Calculated properties

| Compound | Space group | System | Functional | Remark | Result | lab value |
|---|---|---|---|---|---|---|
| WTiSi2 | Pm | - | DFT (PBEsol) | - | unit-cell parameter a 4.812 Å; b-axis length 3.997 Å; c-axis lattice parameter 11.86 Å; density ρ 8.385 g/cc; mean nearest-neighbour (NN) spacing 2.507 Å; lattice parameter β (conventional cell) 90.63 ° | - |
| CoIrRuTa | Pmmm, orthorhombic | +3.6% uniaxial strain along [010] | DFT (PBE) | - | D(E) averaged from about 0.2 eV below to about 0.2 eV above E_F 0.897 states/eV per atom; average electron speed at the Fermi level 3.712 10⁵ m/s; E_strain 15.52 meV/atom; uniaxial stress (tension positive) 9.706 GPa | - |
| VRuNb2O8 | Immm | - | DFT (PBEsol) | doubtful | total magnetic moment per atom 0.04 μB/atom | - |
| LaLuAl2O6 | R32 | - | MACE-MPA-0 (machine-learned potential) | - | atomic volume 10.6 Å³ per atom | - |
| As2CoLi2Mn | P-4m2, tetragonal | -1.2% biaxial strain in the (001) plane | revTPSS | doubtful | D(E) averaged from about 0.2 eV below to about 0.2 eV above E_F 0.463 states/eV per atom; spin polarization near E_F 18.94 %; maximum local spin moment 2.895 μB | - |
| NiRu2 | P-3m1, trigonal | - | MACE-MPA-0 (machine-learned potential) | - | formation energy per atom 0.14 eV atom⁻¹ | - |
| GdMo12P7Tm | P-6, hexagonal | - | PBE+U | - | unit-cell parameter a 10.63 Å; c-axis lattice parameter 3.309 Å | - |
| hcp Au | P63/mmc, hexagonal | - | DFT (PBE) | - | atomic volume 18.0 Å³ per atom | volume = 17.77 Å³/atom (diffraction) |
| O12Sr4Ti3Zr | Pmmm, orthorhombic | at 2 GPa | DFT (PBE) | - | direction-averaged hole mass m_h (harmonic mean) 1.258 m_e | - |
| HfMoN2 | P-3m1, trigonal | +2% biaxial strain in the (11-20) plane | PW91 | doubtful | average electron speed at the Fermi level 3.198 10⁵ m/s | - |
| CGe2Si | P-4m2, tetragonal | +2% biaxial strain in the (100) plane | PBEsol+D3(BJ) | - | D(E) averaged from about 0.2 eV below to about 0.2 eV above E_F 0.077 states/eV per atom | - |
| 19H-SiC | P3m1 | - | Tersoff (force field) | - | atomic volume 10.4 Å³ per atom | volume = 10.34 Å³/atom (diffraction) |
| AgMgTiTl | F-43m, cubic | - | DFT (PBE) | - | bulk modulus K 76 GPa | - |
| HfO2 | C2/m, monoclinic | -1.6% biaxial strain in the (100) plane | r2SCAN meta-GGA | - | longest O–neighbour distance in the first coordination sphere 2.203 Å; strain perpendicular to the (100) plane 1.657 % | - |
| Si4TaTi | F222, orthorhombic | -3% biaxial strain in the (001) plane | DFT (PBE) | - | atomic volume 13.8 Å³ per atom | - |
| Ge2Ni3PtSi2 | Pm, monoclinic | at 3 GPa | r2SCAN meta-GGA | - | theoretical band-gap energy 0.00 eV | - |
| V2WNb2C5 | R-3m | - | MACE-MPA-0 (machine-learned potential) | - | atomic volume 10.3 Å³ per atom | - |
| Ga4AsN3 | P-43m | - | DFT (PBEsol) | - | atomic volume 13.8 Å³ per atom | - |
| O6PbSrTi2 | Imm2, orthorhombic | - | DFT (PBEsol) | doubtful | direction-averaged hole mass m_h (harmonic mean) 1.006 m_e | - |
| CoCu | Cmmm, orthorhombic | at 10 GPa | DFT (PBE) | - | theoretical band-gap energy 0.00 eV | - |
| CHfMoN | P3m1, trigonal | - | PBE+SOC | doubtful: it includes the strain energy of another functional's geometry | formation energy per atom -0.70 eV atom⁻¹ | - |
| ScInN2 | C2/m | - | DFT (PBEsol) | - | arithmetic mean of the Voigt and Reuss shear moduli 115.1 GPa; isotropic Young's modulus in the Voigt–Reuss–Hill (VRH) scheme 288.4 GPa; Hill-averaged Poisson ratio 0.253; polycrystalline P-wave velocity 7.282 km s⁻¹; transverse sound velocity v_t of the polycrystalline aggregate 4.186 km s⁻¹ | - |
| hexagonal La2O3 | P-3m1, trigonal | -2.4% biaxial strain in the (0001) plane | DFT (PBEsol) | - | E_strain 14.71 meV/atom; mean in-plane stress (negative in compression) -6.188 GPa | - |
| O6SiSnZn2 | R3, rhombohedral | +2.25% shear strain between [0001] and [1-100] | DFT (PBE) | - | theoretical band-gap energy 1.78 eV | - |
| Cd2EuSb2 | P-3m1, trigonal | at 6 GPa | DFT (PBE) | - | theoretical band-gap energy 0.00 eV | Cd2EuSb2 (P-3m1) at ambient pressure: band gap = 0.52 eV (4 K, infrared transmission edge) |
| CdSSeZn | Pmm2, orthorhombic | -2% biaxial strain in the (001) plane | PBE0+D4 | - | theoretical band-gap energy 2.52 eV | Cd0.5Zn0.5S0.5Se0.5 (wurtzite, P63mc): band gap = 2.45 eV (film, 300 K, optical transmission) |
| Hf2ZrGeSi2N8 | C2 | +1% uniaxial strain along [010] | vdW-DF-cx | doubtful: the differences between the cells may be largely numerical noise or rounding | conduction-band effective mass 0.64 m_e | - |
| Pb3Zr2TiO9 | Amm2 | -1% biaxial strain in the (001) plane | DFT (PBE) | - | longest Zr–neighbour distance in the first coordination sphere 2.288 Å; strain perpendicular to the (001) plane 0.916 % | - |
| FeCoPtNi | Pmmm | - | DFT (PBE) | - | total magnetic moment per atom 1.42 μB/atom | Fe0.25Co0.25Ni0.25Pt0.25 (alloy, Fm-3m): saturation moment per atom = 1.456 μB (50 K, isothermal magnetization curve) |
| Sb2SeTe2 | - | nanosheet, -1% biaxial strain in its plane | DFT (PBE) | - | E_strain 1.613 meV/atom; average in-plane stress (tensile positive) -0.811 N/m | - |
| wurtzite TeZn | - | - | DFT (PBE) | - | atomic volume 29.8 Å³ per atom | volume = 27.59 Å³/atom (diffraction) |
| BiO2Rb | R-3m, rhombohedral | - | PBE+D3(BJ) | - | bulk modulus K 70 GPa | - |